First-principles data

Task: estimate the r²SCAN result for Bi₇O₁₂ [No. 148].
Answer: cell volume per atom 15.7 Å3/atom

Task: estimate the r²SCAN result for LiNiCrF₆ [No. 146].
Answer: maximum local moment m_max 2.39 Bohr magnetons, net magnetization 0.00 T and E(lowest non-FM order) − E(FM) -9.5 meV per magnetic atom

Q: What does HSE give for AuInI₄ [No. 82]?
A: The cell volume per atom is 45.0 Å3/atom.

Q: What does r2SCAN+rVV10 give for SrS·2H₂O [No. 99]?
A: The density is 2.89 g/cm^3, the decomposition energy ΔE_d (compound minus competing phases) is 12 meV per atom and the crystal binding energy relative to isolated atoms is 3.92 eV atom⁻¹.

Q: What does r²SCAN give for LaAuAs [P63/mmc]?
A: The density is 9.43 g/cm^3, the decomposition energy ΔE_d (compound minus competing phases) is 75 meV per atom, the crystal binding energy relative to isolated atoms is 4.56 eV atom⁻¹ and the DOS at the Fermi level is 0.09 per eV per atom.

Task: estimate the r2SCAN+U result for Mn5Fe2O8 [I-4m2].
Answer: density 4.24 g/cm^3

Task: estimate the r2SCAN+rVV10 result for KCuS [No. 63].
Answer: cell volume per atom 24.1 Å3/atom

Task: estimate the r²SCAN result for KAl₂H₇ [No. 2].
Answer: enthalpy of formation -0.18 eV atom⁻¹

Task: estimate the r2SCAN+U result for HgBe₂CrF₆ [No. 12].
Answer: density 4.30 g/cm^3

Q: What does mBJ give for Sr₂Sn [No. 62]?
A: The calculated difference between the lowest direct gap and the fundamental band gap in mBJ is 0.00 eV.

When ZnV2O6 (C2/m) is measured, the band gap is 2.09 eV (powder, diffuse reflectance).
Q: What does r2SCAN+U give for brannerite-type zinc metavanadate?
A: The calculated bandgap is 2.64 eV.

Task: estimate the r2SCAN+D4 result for PSI₃ [No. 11].
Answer: enthalpy of formation -0.07 eV atom⁻¹

Task: estimate the r2SCAN+rVV10 result for Nb2Br7F3 [P-1].
Answer: cell volume per atom 29.4 Å3/atom

Task: estimate the r²SCAN result for LuYSe2F2 [Immm].
Answer: density 5.17 g/cm^3, decomposition energy ΔE_d (compound minus competing phases) 60 meV per atom and crystal binding energy relative to isolated atoms 5.66 eV atom⁻¹

Task: estimate the PBE-1/2 on Cl 3p, Lu 4f and O 2p result for LuOCl (lutetium oxide chloride) [No. 166] (shells: Cl 3p Lu 4f O 2p).
Answer: excess of the least direct gap over the band gap in PBE-1/2 on Cl 3p, Lu 4f and O 2p 0.07 eV

Task: estimate the GGA-PBE result for CsInBr4 [I41/a].
Answer: enthalpy of formation -1.22 eV atom⁻¹